Relaxed structures from a DFT study of Bi on In's site in InN (P63mc)

They can include metastable forms and reference structures, such as a clean host or a free molecule. Learned potentials proposed many of the starting structures, and made any amorphous part.

A periodic cell (BiIn35N36, charge +2), relaxed in r2SCAN:
72
Lattice="10.6423 0 0 5.3212 9.2165 0 0 0 11.4437" pbc="T T T"
In 3.606 2.078 0.005
In 7.057 2.081 0.004
In 8.829 5.155 0.005
In 12.473 5.155 0.004
In 7.105 8.139 0.003
In 14.201 8.141 0.003
In 10.654 8.199 0.002
N 10.645 2.049 2.143
N 3.548 2.048 2.155
N 7.098 2.051 2.155
N 5.322 5.118 2.153
N 8.867 5.118 2.156
N 12.42 5.117 2.155
N 7.094 8.188 2.154
N 10.645 8.192 2.162
N 14.196 8.19 2.155
In 1.823 0.993 2.874
In 5.323 1.02 2.858
In 8.822 0.995 2.876
In 3.554 4.098 2.86
In 7.088 4.099 2.862
In 10.643 4.152 2.876
In 5.323 7.157 2.862
In 8.875 7.17 2.859
In 12.415 7.17 2.858
N 1.778 1.027 5.023
N 5.33 1.028 5.02
N 8.88 1.029 5.024
N 3.556 4.098 5.022
N 7.102 4.099 5.023
N 10.649 4.096 5.025
N 5.33 7.169 5.023
N 8.878 7.172 5.021
N 12.426 7.171 5.02
In 3.562 2.055 5.706
In 7.097 2.058 5.709
In 10.651 2.051 5.708
In 5.329 5.122 5.711
In 8.867 5.129 5.707
In 12.433 5.128 5.706
In 7.103 8.186 5.707
In 10.653 8.197 5.705
In 14.201 8.187 5.708
N 3.551 2.045 7.883
N 7.096 2.047 7.886
N 10.645 2.045 7.895
N 5.322 5.115 7.88
N 8.867 5.12 7.884
N 12.42 5.119 7.883
N 7.097 8.184 7.884
N 10.646 8.189 7.874
N 14.194 8.185 7.885
In 1.785 1.013 8.5
In 8.862 1.015 8.502
In 10.643 4.105 8.498
In 5.323 1.014 8.554
In 3.552 4.095 8.559
In 7.091 4.098 8.561
In 5.323 7.157 8.56
In 8.878 7.17 8.552
In 12.413 7.17 8.555
N 1.776 1.026 10.736
N 5.332 1.018 10.729
N 8.887 1.032 10.737
N 3.553 4.097 10.731
N 7.104 4.101 10.733
N 10.648 4.096 10.736
N 5.332 7.169 10.733
N 8.888 7.178 10.729
N 12.418 7.179 10.73
Bi 10.654 2.055 11.426
In 5.327 5.122 11.434

A periodic cell (BiIn35N36), relaxed in r2SCAN with forces of up to 0.14 eV/Å left:
72
Lattice="10.6423 0 0 5.3212 9.2165 0 0 0 11.4437" pbc="T T T"
Bi 10.634 2.046 0.011
In 3.587 2.062 0.002
In 12.449 5.146 0.001
In 7.11 8.17 0.001
N 3.553 2.048 2.168
N 7.103 2.046 2.163
N 5.329 5.121 2.161
N 8.879 5.118 2.165
N 12.423 5.119 2.167
N 7.102 8.196 2.168
N 10.648 8.192 2.164
N 14.195 8.195 2.166
N 10.654 2.047 2.299
In 1.814 1.006 2.905
In 5.327 1.021 2.857
In 8.842 1.006 2.902
In 3.556 4.097 2.859
In 7.1 4.095 2.855
In 10.649 4.132 2.907
In 5.326 7.167 2.855
In 8.875 7.167 2.857
In 12.419 7.168 2.857
N 5.329 1.023 5.02
N 3.562 4.1 5.023
N 7.103 4.101 5.02
N 5.333 7.168 5.019
N 8.879 7.172 5.021
N 12.425 7.171 5.021
N 1.793 1.02 5.061
N 8.87 1.021 5.059
N 10.653 4.109 5.065
In 3.57 2.058 5.72
In 7.092 2.058 5.715
In 10.654 2.05 5.715
In 5.334 5.123 5.717
In 8.868 5.131 5.72
In 12.44 5.13 5.72
In 7.106 8.181 5.721
In 10.653 8.195 5.713
In 14.202 8.18 5.715
N 10.64 2.047 7.892
N 3.556 2.056 7.885
N 7.081 2.054 7.879
N 5.324 5.119 7.887
N 8.86 5.125 7.887
N 12.43 5.125 7.884
N 7.094 8.181 7.886
N 10.643 8.191 7.88
N 14.192 8.175 7.877
In 1.788 1.015 8.531
In 8.848 1.01 8.522
In 10.645 4.112 8.528
In 5.32 1.017 8.575
In 3.553 4.098 8.578
In 7.093 4.095 8.576
In 5.321 7.163 8.579
In 8.873 7.17 8.578
In 12.412 7.17 8.577
N 1.847 0.997 10.713
N 5.318 1.016 10.741
N 8.782 0.974 10.697
N 3.559 4.101 10.749
N 7.103 4.095 10.747
N 10.657 4.178 10.705
N 8.876 7.173 10.745
N 12.41 7.169 10.743
N 5.326 7.172 10.752
In 7.063 2.052 11.439
In 5.334 5.125 11.438
In 8.858 5.145 11.441
In 10.646 8.194 11.44
In 14.18 8.162 11.441

A periodic cell (BiIn35N36, charge +1, atomic moments summing to 0.7 μB), relaxed in r2SCAN:
72
Lattice="10.6423 0 0 5.3212 9.2165 0 0 0 11.4437" pbc="T T T"
N 3.55 2.047 2.158
N 7.098 2.048 2.156
N 10.647 2.047 2.219
N 5.325 5.118 2.152
N 8.871 5.119 2.157
N 12.42 5.118 2.157
N 7.097 8.191 2.157
N 10.646 8.191 2.158
N 14.195 8.191 2.156
In 1.813 1.001 2.88
In 5.324 1.02 2.855
In 8.835 1.001 2.88
In 3.554 4.097 2.854
In 7.093 4.097 2.854
In 10.645 4.137 2.883
In 5.324 7.161 2.854
In 8.875 7.169 2.854
In 12.415 7.169 2.854
N 1.785 1.024 5.034
N 5.329 1.025 5.017
N 8.875 1.025 5.034
N 3.558 4.1 5.018
N 7.102 4.101 5.018
N 10.65 4.102 5.037
N 5.331 7.168 5.017
N 8.879 7.173 5.017
N 12.425 7.172 5.017
In 3.565 2.057 5.708
In 7.095 2.058 5.707
In 10.652 2.051 5.708
In 5.331 5.123 5.712
In 8.868 5.13 5.708
In 12.435 5.128 5.707
In 7.104 8.184 5.708
In 10.653 8.196 5.707
In 14.201 8.185 5.706
N 10.643 2.046 7.888
N 3.554 2.051 7.878
N 7.089 2.051 7.876
N 5.323 5.118 7.882
N 8.863 5.123 7.878
N 12.425 5.122 7.877
N 7.096 8.183 7.877
N 10.645 8.191 7.876
N 14.193 8.181 7.875
In 1.788 1.014 8.513
In 8.855 1.013 8.511
In 10.644 4.11 8.511
In 5.322 1.018 8.561
In 3.551 4.096 8.566
In 7.093 4.096 8.565
In 5.323 7.163 8.565
In 8.874 7.17 8.561
In 12.414 7.17 8.562
N 1.833 1 10.714
N 5.328 1.018 10.731
N 8.82 0.994 10.71
N 3.556 4.099 10.738
N 7.104 4.098 10.737
N 10.654 4.158 10.711
N 5.329 7.171 10.737
N 8.883 7.175 10.733
N 12.415 7.175 10.732
Bi 10.646 2.049 11.426
In 3.597 2.068 11.442
In 7.062 2.066 11.44
In 5.332 5.124 11.431
In 8.846 5.149 11.44
In 12.459 5.151 11.441
In 7.109 8.155 11.44
In 10.651 8.197 11.437
In 14.191 8.152 11.44

A periodic cell (BiIn69N70, charge +2), relaxed in r2SCAN:
140
Lattice="10.6423 6.1444 -5.7219 3.5474 12.2887 5.7219 12.4161 -3.0722 5.7219" pbc="T T T"
N 8.873 5.121 -3.572
N 12.411 5.122 -3.57
N 10.642 8.192 -3.589
In 7.09 4.09 -2.874
In 10.642 4.089 -2.864
In 8.821 7.142 -2.854
In 12.463 7.142 -2.853
N 1.768 1.026 -0.711
N 7.098 4.097 -0.709
N 10.643 4.1 -0.702
N 14.191 4.1 -0.707
N 17.743 4.092 -0.712
N 8.876 7.171 -0.71
N 12.412 7.173 -0.709
N 15.961 7.169 -0.707
N 10.646 10.234 -0.708
N 14.192 10.24 -0.7
N 12.417 13.308 -0.706
In 7.096 2.05 -0.018
In 3.602 2.075 -0.001
In 10.635 2.051 -0.02
In 14.194 2.053 -0.023
In 5.334 5.127 -0.016
In 8.87 5.119 -0.009
In 12.416 5.119 -0.011
In 15.961 5.124 -0.018
In 19.459 5.149 -0.003
In 7.093 8.194 -0.01
In 10.643 8.193 0.001
In 14.192 8.197 -0.005
In 17.724 8.202 -0.013
In 8.868 11.265 -0.012
In 12.422 11.264 -0.004
In 15.966 11.266 -0.006
In 14.192 14.321 -0.013
N 5.316 -1.021 2.155
N 3.544 2.052 2.152
N 7.09 2.051 2.151
N 10.637 2.053 2.16
N 14.194 2.053 2.158
N 17.741 2.051 2.153
N 1.776 5.115 2.153
N 5.317 5.118 2.151
N 8.864 5.122 2.155
N 12.414 5.124 2.154
N 15.965 5.122 2.151
N 19.513 5.124 2.151
N 7.094 8.188 2.155
N 10.64 8.191 2.16
N 14.187 8.192 2.161
N 17.738 8.191 2.156
N 21.283 8.188 2.154
N 8.871 11.262 2.154
N 12.415 11.263 2.161
N 15.962 11.265 2.165
N 19.509 11.262 2.156
N 10.645 14.339 2.151
N 14.189 14.34 2.156
N 17.733 14.337 2.155
In 5.328 1.022 2.849
In 8.86 1.029 2.835
In 12.415 1.039 2.774
In 15.97 1.028 2.835
In 7.092 4.098 2.846
In 10.639 4.107 2.84
In 14.189 4.107 2.836
In 17.728 4.095 2.847
In 5.321 7.165 2.846
In 8.867 7.168 2.85
In 12.415 7.17 2.85
In 15.962 7.169 2.845
In 7.103 10.233 2.837
In 10.644 10.238 2.849
In 17.735 10.24 2.85
In 21.281 10.249 2.849
In 8.878 13.307 2.836
In 12.417 13.312 2.845
In 19.508 13.312 2.843
In 17.742 16.378 2.848
In 3.556 4.101 2.861
In 19.503 7.173 2.858
In 23.059 7.222 2.87
In 14.188 10.24 2.853
In 15.962 13.313 2.85
N 10.652 -2.043 5.01
N 8.867 1.026 5.009
N 12.416 1.017 5.011
N 15.965 1.023 5.007
N 7.095 4.097 5.015
N 10.648 4.095 5.012
N 14.182 4.092 5.009
N 17.74 4.097 5.013
N 5.323 7.167 5.015
N 8.869 7.168 5.018
N 12.415 7.165 5.019
N 15.963 7.163 5.016
N 19.515 7.166 5.02
N 3.549 10.237 5.008
N 7.097 10.244 5.009
N 10.641 10.238 5.019
N 14.189 10.239 5.03
N 17.74 10.238 5.027
N 21.289 10.239 5.016
N 8.863 13.305 5.008
N 12.412 13.314 5.017
N 15.963 13.316 5.028
N 19.513 13.314 5.016
N 23.059 13.319 5.009
Bi 12.419 -1.023 5.694
In 10.591 2.082 5.722
In 14.241 2.081 5.722
In 8.863 5.124 5.708
In 12.415 5.125 5.711
In 15.966 5.12 5.703
In 7.095 8.186 5.707
In 10.641 8.191 5.707
In 14.188 8.185 5.699
In 17.736 8.185 5.7
In 5.325 11.203 5.72
In 8.873 11.259 5.709
In 12.409 11.267 5.699
In 15.964 11.265 5.691
In 19.517 11.267 5.698
In 23.06 11.261 5.704
In 21.282 14.335 5.706
In 24.831 14.277 5.718
N 12.416 5.114 7.878
N 15.963 5.115 7.872
N 10.639 8.191 7.877
N 14.189 8.186 7.881
N 17.738 8.186 7.881
N 12.409 11.268 7.881
N 15.964 11.265 7.892
N 19.517 11.266 7.879
In 14.177 10.234 8.494
In 17.75 10.233 8.495
In 14.191 4.102 8.572
In 12.407 7.163 8.559
In 15.964 7.158 8.556
In 10.633 10.235 8.559

A periodic cell (BiIn69N70, charge +1, atomic moments summing to 0.7 μB), relaxed in r2SCAN:
140
Lattice="10.6423 6.1444 -5.7219 3.5474 12.2887 5.7219 12.4161 -3.0722 5.7219" pbc="T T T"
N 8.868 5.12 -3.566
N 12.412 5.123 -3.565
N 10.641 8.193 -3.5
In 7.09 4.092 -2.871
In 10.641 4.094 -2.868
In 8.831 7.147 -2.843
In 12.451 7.149 -2.841
N 1.833 0.991 -0.734
N 7.096 4.097 -0.703
N 10.641 4.099 -0.703
N 14.186 4.098 -0.706
N 17.725 4.092 -0.709
N 8.867 7.167 -0.691
N 12.419 7.168 -0.689
N 15.962 7.17 -0.702
N 10.643 10.242 -0.688
N 14.19 10.24 -0.699
N 12.418 13.31 -0.701
In 7.103 2.05 -0.012
In 3.596 2.062 -0.003
In 10.639 2.051 -0.02
In 14.195 2.051 -0.023
In 5.328 5.124 -0.012
In 8.869 5.116 -0.004
In 12.415 5.116 -0.006
In 15.954 5.123 -0.015
In 19.463 5.134 -0.007
In 7.091 8.194 -0.005
In 10.642 8.192 -0.006
In 14.194 8.196 -0.001
In 17.732 8.197 -0.012
In 8.864 11.266 -0.006
In 12.422 11.265 -0.001
In 15.963 11.265 -0.006
In 14.191 14.329 -0.011
N 5.316 -1.022 2.157
N 3.545 2.049 2.158
N 7.093 2.049 2.158
N 17.739 2.049 2.157
N 10.634 2.054 2.153
N 14.198 2.055 2.151
N 1.774 5.118 2.158
N 5.317 5.119 2.157
N 8.864 5.12 2.162
N 12.414 5.12 2.161
N 15.964 5.121 2.155
N 19.51 5.12 2.155
N 7.092 8.189 2.161
N 10.64 8.191 2.16
N 14.19 8.193 2.165
N 17.739 8.192 2.158
N 21.285 8.189 2.157
N 8.867 11.264 2.161
N 12.416 11.264 2.166
N 15.962 11.264 2.165
N 19.51 11.263 2.159
N 10.643 14.338 2.155
N 14.19 14.34 2.159
N 17.735 14.337 2.159
In 8.866 1.025 2.842
In 12.416 1.043 2.79
In 15.966 1.026 2.841
In 10.639 4.102 2.848
In 14.19 4.103 2.845
In 12.414 7.169 2.849
In 15.964 7.168 2.846
In 7.097 10.235 2.847
In 10.641 10.239 2.848
In 21.283 10.244 2.849
In 8.874 13.31 2.845
In 12.416 13.314 2.847
In 19.51 13.313 2.844
In 17.738 16.381 2.848
In 5.325 1.022 2.851
In 3.55 4.098 2.858
In 7.091 4.097 2.851
In 17.73 4.095 2.851
In 5.319 7.166 2.851
In 8.867 7.168 2.851
In 19.508 7.169 2.853
In 23.059 7.209 2.882
In 14.189 10.24 2.856
In 17.736 10.24 2.85
In 15.963 13.313 2.851
N 10.583 -2.082 4.986
N 8.868 1.024 5.015
N 15.965 1.024 5.014
N 12.418 1.091 4.988
N 7.093 4.097 5.02
N 10.639 4.106 5.017
N 14.192 4.108 5.015
N 17.738 4.096 5.018
N 5.321 7.166 5.02
N 8.869 7.168 5.019
N 12.414 7.167 5.017
N 15.965 7.168 5.016
N 19.513 7.166 5.019
N 3.547 10.239 5.015
N 7.102 10.232 5.016
N 10.64 10.238 5.017
N 14.189 10.24 5.028
N 17.738 10.24 5.025
N 21.285 10.236 5.016
N 8.88 13.308 5.015
N 12.417 13.314 5.016
N 15.964 13.314 5.025
N 19.513 13.314 5.014
N 23.05 13.304 5.014
Bi 12.416 -1.026 5.701
In 10.607 2.08 5.718
In 14.227 2.082 5.719
In 8.862 5.126 5.711
In 12.415 5.124 5.71
In 15.969 5.126 5.71
In 7.096 8.184 5.71
In 10.642 8.192 5.707
In 14.188 8.186 5.698
In 17.738 8.189 5.701
In 5.331 11.217 5.718
In 8.871 11.261 5.709
In 12.41 11.266 5.698
In 15.963 11.265 5.702
In 19.516 11.268 5.699
In 23.057 11.256 5.708
In 21.283 14.336 5.708
In 24.821 14.289 5.716
N 12.416 5.116 7.879
N 15.963 5.119 7.88
N 10.641 8.192 7.877
N 14.188 8.182 7.873
N 17.737 8.183 7.874
N 12.405 11.269 7.873
N 15.963 11.265 7.891
N 19.52 11.269 7.873
In 14.173 10.231 8.51
In 17.753 10.233 8.512
In 14.19 4.101 8.575
In 12.41 7.164 8.565
In 15.963 7.165 8.564
In 10.635 10.237 8.564

A periodic cell (BiIn35N36, charge +2), relaxed in HSE06:
72
Lattice="10.6423 0 0 5.3212 9.2165 0 0 0 11.4437" pbc="T T T"
In 3.597 2.075 0.003
In 7.065 2.077 0.002
In 8.834 5.149 0.004
In 12.465 5.149 0.004
In 7.102 8.146 0.003
In 14.202 8.15 0.002
In 10.653 8.198 0.001
N 10.646 2.048 2.115
N 3.548 2.048 2.154
N 7.099 2.049 2.154
N 5.322 5.117 2.151
N 8.868 5.117 2.155
N 12.419 5.116 2.155
N 7.094 8.189 2.154
N 10.645 8.191 2.161
N 14.196 8.191 2.154
In 1.821 0.995 2.872
In 5.324 1.018 2.86
In 8.825 0.996 2.872
In 3.555 4.098 2.864
In 7.089 4.098 2.863
In 10.643 4.148 2.873
In 5.323 7.158 2.862
In 8.875 7.17 2.861
In 12.415 7.17 2.86
N 1.78 1.027 5.02
N 5.33 1.028 5.021
N 8.88 1.028 5.02
N 3.555 4.099 5.023
N 7.102 4.1 5.023
N 10.65 4.098 5.021
N 5.33 7.17 5.022
N 8.877 7.172 5.021
N 12.425 7.172 5.021
In 3.563 2.056 5.708
In 7.096 2.058 5.708
In 10.651 2.052 5.699
In 5.329 5.123 5.711
In 8.867 5.128 5.707
In 12.433 5.128 5.708
In 7.102 8.186 5.707
In 10.651 8.196 5.708
In 14.2 8.187 5.707
N 3.55 2.045 7.885
N 7.098 2.046 7.885
N 10.646 2.046 7.889
N 5.322 5.116 7.881
N 8.869 5.119 7.884
N 12.419 5.119 7.886
N 7.098 8.188 7.884
N 10.645 8.191 7.878
N 14.194 8.189 7.885
In 1.784 1.016 8.502
In 8.865 1.018 8.503
In 10.643 4.104 8.501
In 5.324 1.016 8.557
In 3.553 4.095 8.56
In 7.092 4.096 8.56
In 5.324 7.16 8.559
In 8.877 7.169 8.554
In 12.414 7.17 8.556
N 1.748 1.04 10.744
N 5.331 1.022 10.734
N 8.915 1.048 10.744
N 3.55 4.096 10.735
N 7.106 4.099 10.735
N 10.646 4.063 10.745
N 5.33 7.173 10.734
N 8.883 7.176 10.733
N 12.422 7.176 10.734
Bi 10.652 2.052 11.428
In 5.328 5.123 11.43

A periodic cell (BiIn35N36, charge +1, net moment 1 μB), relaxed in HSE06:
72
Lattice="10.6423 0 0 5.3212 9.2165 0 0 0 11.4437" pbc="T T T"
N 3.549 2.047 2.157
N 7.1 2.047 2.157
N 10.648 2.047 2.207
N 5.324 5.118 2.151
N 8.872 5.117 2.158
N 12.419 5.117 2.157
N 7.097 8.192 2.158
N 10.646 8.191 2.156
N 14.195 8.192 2.157
In 1.81 1.003 2.88
In 5.324 1.019 2.854
In 8.84 1.004 2.88
In 3.554 4.097 2.855
In 7.093 4.097 2.855
In 10.645 4.132 2.881
In 5.324 7.162 2.854
In 8.874 7.168 2.854
In 12.416 7.168 2.853
N 1.786 1.025 5.034
N 5.33 1.026 5.016
N 8.873 1.025 5.034
N 3.558 4.1 5.017
N 7.102 4.101 5.018
N 10.651 4.104 5.036
N 5.33 7.169 5.017
N 8.878 7.172 5.017
N 12.424 7.173 5.016
In 3.565 2.057 5.707
In 7.095 2.058 5.707
In 10.651 2.051 5.701
In 5.33 5.124 5.711
In 8.868 5.129 5.708
In 12.435 5.13 5.708
In 7.103 8.186 5.708
In 10.651 8.197 5.708
In 14.199 8.185 5.707
N 10.644 2.046 7.884
N 3.555 2.051 7.876
N 7.09 2.051 7.877
N 5.323 5.118 7.882
N 8.864 5.122 7.878
N 12.425 5.122 7.877
N 7.096 8.183 7.877
N 10.644 8.19 7.877
N 14.193 8.182 7.876
In 1.789 1.015 8.514
In 8.856 1.014 8.513
In 10.645 4.11 8.514
In 5.322 1.018 8.563
In 3.552 4.096 8.565
In 7.094 4.095 8.566
In 5.323 7.163 8.565
In 8.873 7.169 8.564
In 12.415 7.169 8.563
N 1.821 1.005 10.715
N 5.328 1.021 10.734
N 8.835 1.003 10.713
N 3.554 4.098 10.739
N 7.105 4.096 10.74
N 10.652 4.144 10.714
N 5.328 7.173 10.739
N 8.879 7.172 10.736
N 12.419 7.173 10.734
In 3.59 2.064 11.44
In 7.068 2.061 11.44
Bi 10.65 2.05 11.427
In 5.33 5.124 11.429
In 8.85 5.145 11.441
In 12.452 5.147 11.44
In 7.108 8.162 11.441
In 10.65 8.196 11.435
In 14.19 8.161 11.439

A periodic cell (BiIn35N36), relaxed in HSE06:
72
Lattice="10.6423 0 0 5.3212 9.2165 0 0 0 11.4437" pbc="T T T"
Bi 10.635 2.043 0
In 3.579 2.055 0
In 12.439 5.142 -0.001
N 3.552 2.046 2.169
N 7.104 2.045 2.167
N 5.329 5.12 2.164
N 8.879 5.117 2.168
N 12.421 5.117 2.168
N 7.102 8.196 2.167
N 10.646 8.191 2.164
N 14.195 8.195 2.166
N 10.655 2.047 2.292
In 1.803 1.01 2.899
In 5.326 1.02 2.857
In 8.855 1.011 2.897
In 3.554 4.096 2.859
In 7.101 4.095 2.858
In 10.649 4.119 2.901
In 5.327 7.168 2.856
In 8.874 7.167 2.857
In 12.419 7.168 2.855
N 5.329 1.024 5.021
N 3.562 4.102 5.024
N 7.101 4.102 5.024
N 5.332 7.168 5.02
N 8.879 7.172 5.022
N 12.423 7.173 5.019
N 1.796 1.02 5.058
N 8.865 1.02 5.055
N 10.653 4.115 5.061
In 3.569 2.058 5.72
In 7.093 2.058 5.718
In 10.652 2.051 5.7
In 5.332 5.125 5.722
In 8.868 5.131 5.722
In 12.438 5.132 5.72
In 7.105 8.184 5.72
In 10.652 8.196 5.717
In 14.2 8.182 5.715
N 10.64 2.046 7.881
N 3.558 2.056 7.883
N 7.081 2.056 7.879
N 5.325 5.12 7.893
N 8.859 5.125 7.886
N 12.432 5.125 7.882
N 7.095 8.18 7.883
N 10.643 8.19 7.886
N 14.193 8.173 7.875
In 1.789 1.016 8.533
In 8.848 1.009 8.525
In 10.646 4.111 8.53
In 5.32 1.019 8.582
In 3.552 4.096 8.582
In 7.095 4.094 8.582
In 5.322 7.166 8.581
In 8.87 7.169 8.585
In 12.415 7.169 8.581
N 1.849 1 10.706
N 5.32 1.02 10.747
N 8.781 0.973 10.692
N 10.66 4.175 10.7
N 12.413 7.167 10.747
N 3.558 4.101 10.754
N 7.105 4.095 10.755
N 5.326 7.175 10.755
N 8.873 7.17 10.752
In 7.073 2.046 11.44
In 5.334 5.126 11.439
In 8.87 5.139 11.441
In 7.112 8.183 11.441
In 10.647 8.194 11.437
In 14.178 8.173 11.438

A periodic cell (BiIn35N36, charge +2), relaxed in DD-RSH-CAM:
72
Lattice="10.6423 0 0 5.3212 9.2165 0 0 0 11.4437" pbc="T T T"
In 3.596 2.075 0.003
In 7.067 2.077 0.002
In 8.835 5.147 0.003
In 12.464 5.148 0.003
In 7.101 8.148 0.003
In 10.653 8.198 0.001
In 14.202 8.151 0.002
N 10.646 2.048 2.112
N 3.548 2.048 2.154
N 7.099 2.049 2.154
N 5.322 5.117 2.151
N 8.868 5.117 2.155
N 12.419 5.116 2.155
N 7.094 8.189 2.154
N 10.645 8.191 2.161
N 14.196 8.19 2.154
In 1.82 0.995 2.871
In 5.324 1.019 2.86
In 8.826 0.997 2.871
In 3.554 4.098 2.863
In 7.089 4.098 2.862
In 10.643 4.146 2.872
In 5.323 7.158 2.862
In 8.874 7.169 2.86
In 12.415 7.169 2.859
N 1.78 1.028 5.021
N 5.33 1.028 5.021
N 8.88 1.029 5.02
N 3.555 4.099 5.024
N 7.103 4.1 5.023
N 10.65 4.098 5.021
N 5.33 7.17 5.023
N 8.878 7.172 5.021
N 12.426 7.172 5.021
In 3.563 2.056 5.707
In 7.096 2.058 5.707
In 10.651 2.052 5.699
In 5.329 5.123 5.711
In 8.868 5.128 5.707
In 12.433 5.128 5.708
In 7.102 8.186 5.707
In 10.652 8.197 5.707
In 14.2 8.187 5.707
N 3.55 2.045 7.885
N 7.098 2.046 7.885
N 10.646 2.046 7.888
N 5.322 5.116 7.882
N 8.869 5.119 7.885
N 12.418 5.118 7.886
N 7.097 8.187 7.884
N 10.645 8.19 7.878
N 14.193 8.189 7.885
In 1.783 1.016 8.502
In 8.865 1.018 8.504
In 10.643 4.103 8.502
In 5.324 1.016 8.557
In 3.552 4.095 8.56
In 7.092 4.096 8.56
In 5.323 7.16 8.559
In 8.877 7.169 8.554
In 12.414 7.17 8.556
N 1.745 1.042 10.745
N 5.332 1.022 10.735
N 8.918 1.05 10.745
N 3.551 4.097 10.736
N 7.106 4.099 10.735
N 10.647 4.06 10.746
N 5.33 7.173 10.734
N 8.883 7.176 10.734
N 12.422 7.177 10.734
Bi 10.653 2.052 11.428
In 5.328 5.123 11.43

A periodic cell (BiIn35N36, charge +1, net moment 1 μB), relaxed in DD-RSH-CAM:
72
Lattice="10.6423 0 0 5.3212 9.2165 0 0 0 11.4437" pbc="T T T"
N 3.549 2.047 2.157
N 7.1 2.047 2.157
N 10.648 2.047 2.199
N 5.324 5.118 2.151
N 8.872 5.117 2.159
N 12.419 5.117 2.157
N 7.097 8.192 2.158
N 10.645 8.19 2.157
N 14.195 8.192 2.157
In 1.809 1.003 2.879
In 5.324 1.019 2.853
In 8.84 1.004 2.879
In 3.554 4.096 2.854
In 7.093 4.097 2.855
In 10.645 4.131 2.88
In 5.324 7.162 2.854
In 8.874 7.168 2.854
In 12.416 7.168 2.853
N 1.786 1.025 5.033
N 5.33 1.026 5.017
N 8.874 1.025 5.033
N 3.558 4.101 5.018
N 7.102 4.101 5.019
N 10.652 4.104 5.035
N 5.33 7.169 5.017
N 8.879 7.172 5.018
N 12.424 7.173 5.017
In 3.565 2.057 5.707
In 7.095 2.058 5.707
In 10.651 2.052 5.7
In 5.33 5.124 5.711
In 8.868 5.129 5.708
In 12.435 5.13 5.708
In 7.103 8.186 5.707
In 10.651 8.197 5.708
In 14.2 8.185 5.707
N 10.644 2.046 7.884
N 3.554 2.05 7.877
N 7.09 2.05 7.877
N 5.323 5.118 7.882
N 8.864 5.121 7.879
N 12.425 5.121 7.878
N 7.096 8.183 7.878
N 10.644 8.19 7.878
N 14.193 8.183 7.876
In 1.788 1.015 8.514
In 8.857 1.014 8.513
In 10.645 4.109 8.514
In 5.322 1.018 8.563
In 3.552 4.096 8.565
In 7.094 4.095 8.565
In 5.323 7.163 8.565
In 8.873 7.169 8.564
In 12.415 7.169 8.563
N 1.814 1.01 10.718
N 5.328 1.021 10.735
N 8.843 1.008 10.716
N 3.554 4.098 10.739
N 7.105 4.096 10.74
N 10.652 4.135 10.717
N 5.328 7.174 10.74
N 8.879 7.172 10.737
N 12.419 7.173 10.735
In 3.589 2.064 11.44
In 7.07 2.061 11.439
Bi 10.65 2.05 11.428
In 5.33 5.124 11.428
In 8.851 5.144 11.441
In 12.451 5.146 11.44
In 7.108 8.162 11.44
In 10.65 8.196 11.435
In 14.19 8.162 11.439

A periodic cell (BiIn35N36), relaxed in DD-RSH-CAM with forces of up to 0.10 eV/Å left:
72
Lattice="10.6423 0 0 5.3212 9.2165 0 0 0 11.4437" pbc="T T T"
Bi 10.636 2.044 -0.001
In 3.578 2.056 0
N 3.551 2.046 2.168
N 7.105 2.045 2.167
N 5.328 5.12 2.163
N 8.879 5.116 2.167
N 12.42 5.116 2.167
N 7.101 8.196 2.167
N 10.646 8.191 2.164
N 14.196 8.196 2.165
N 10.655 2.046 2.268
In 1.804 1.009 2.898
In 5.326 1.02 2.857
In 8.854 1.01 2.896
In 3.555 4.096 2.859
In 7.1 4.095 2.859
In 10.649 4.119 2.9
In 5.327 7.167 2.856
In 8.874 7.166 2.857
In 12.419 7.168 2.855
N 5.33 1.024 5.021
N 3.561 4.101 5.024
N 7.102 4.102 5.025
N 5.332 7.168 5.021
N 8.879 7.172 5.023
N 12.423 7.173 5.02
N 1.795 1.021 5.055
N 8.866 1.02 5.054
N 10.653 4.114 5.059
In 3.568 2.058 5.72
In 7.093 2.058 5.718
In 10.652 2.051 5.7
In 5.332 5.125 5.721
In 8.869 5.13 5.722
In 12.438 5.131 5.72
In 7.105 8.184 5.72
In 10.652 8.196 5.717
In 14.2 8.182 5.715
N 10.64 2.046 7.882
N 3.557 2.055 7.885
N 7.082 2.055 7.882
N 5.325 5.119 7.893
N 8.86 5.124 7.888
N 12.431 5.124 7.884
N 7.094 8.181 7.884
N 10.643 8.19 7.886
N 14.193 8.175 7.876
In 1.788 1.016 8.533
In 8.85 1.01 8.526
In 10.646 4.11 8.529
In 5.32 1.019 8.581
In 3.552 4.097 8.58
In 7.095 4.095 8.581
In 5.322 7.166 8.58
In 8.87 7.169 8.584
In 12.415 7.169 8.58
N 1.829 1.011 10.715
N 5.321 1.02 10.748
N 8.802 0.986 10.701
N 10.659 4.154 10.708
N 12.414 7.168 10.747
N 3.557 4.1 10.754
N 7.106 4.094 10.755
N 5.326 7.175 10.755
N 8.873 7.17 10.752
In 7.074 2.047 11.44
In 5.333 5.126 11.438
In 8.87 5.138 11.441
In 12.439 5.141 11.442
In 7.111 8.182 11.441
In 10.647 8.194 11.438
In 14.18 8.173 11.438
